Simulation summary

We ran LDA on Sn2KRbF6 (space group R3, #146) and found that its volume is 18.1 Å3/atom.
When Cs3As5O9 (space group P31m, #157) is calculated with r²SCAN+rVV10, the volume is 21.7 Å3/atom. In the lab, it shows a volume of 21.95 Å³/atom (diffraction).
We ran LDA on CsKAu (space group Pnma) and found that its volume is 37.2 Å3/atom.
When NbTa2S3Cl3 (space group P3m1, #156) is calculated with vdW-DF-cx, the volume is 18.9 Å3/atom.
We ran GGA-PBEsol on ZnNa2SiS4 (space group I-4, #82) and found that its volume is 21.7 Å3/atom.
We ran r²SCAN on Nb8Li3Na5O24 (space group R3, #146) and found that its volume is 11.6 Å3/atom.
When CuGa2Se3I (space group Cm) is calculated with r²SCAN+rVV10, the volume is 24.9 Å3/atom.
We ran r²SCAN on SrCuGe (space group P-6m2) and found that its volume is 23.3 Å3/atom.
We ran r²SCAN+rVV10 on HfRaS3 (space group I4/mcm, #140) and found that its volume is 25.0 Å3/atom.
When CoO (space group P63/mmc) is calculated with r²SCAN+U, the volume is 9.7 Å3/atom. Experiment gives CoO (Fm-3m) a volume of 9.65 Å³/atom (diffraction).
When alpha-titanium aluminum carbide 312 is calculated with r²SCAN, the volume is 12.7 Å3/atom.
We ran r²SCAN on fresnoite-type TiSr2Ge2O8 and found that its volume is 14.8 Å3/atom.
When CuTiCsAs2 (space group I-4m2, #119) is calculated with GGA-PBE, the volume is 26.2 Å3/atom.
When LiBTe2 (space group I-42d, #122) is calculated with r²SCAN+rVV10, the volume is 23.2 Å3/atom.
When Ca6SiN2Se (space group Cmmm, #65) is calculated with r²SCAN, the volume is 21.6 Å3/atom.
We ran r²SCAN on Rh7Yb4P6 (space group Im-3m, #229) and found that its volume is 15.7 Å3/atom.
We ran r²SCAN+rVV10 on C40 niobium disilicide and found that its volume is 14.5 Å3/atom. Experimentally, it has a volume of 14.60 Å³/atom (diffraction).
We ran r²SCAN on CdCuYP2 (space group P3m1, #156) and found that its volume is 19.9 Å3/atom.
We ran r²SCAN on GaNiSr2 (space group Cmcm, #63) and found that its volume is 33.2 Å3/atom.
When ZnHgAsO4 (space group P-1, #2) is calculated with r²SCAN+rVV10, the volume is 15.1 Å3/atom.
When AlLi2Si2 (space group I41/amd, #141) is calculated with r²SCAN, the volume is 16.0 Å3/atom.
We ran r²SCAN on calcium orthostannate (space group Pbam, #55) and found that its volume is 13.0 Å3/atom. Experiment gives it a volume of 13.02 Å³/atom (diffraction).
When ThNTe (space group P4/nmm) is calculated with GGA-PBEsol, the volume is 23.0 Å3/atom.
We ran r²SCAN on Pd6As (space group P4/mmm) and found that its volume is 15.6 Å3/atom.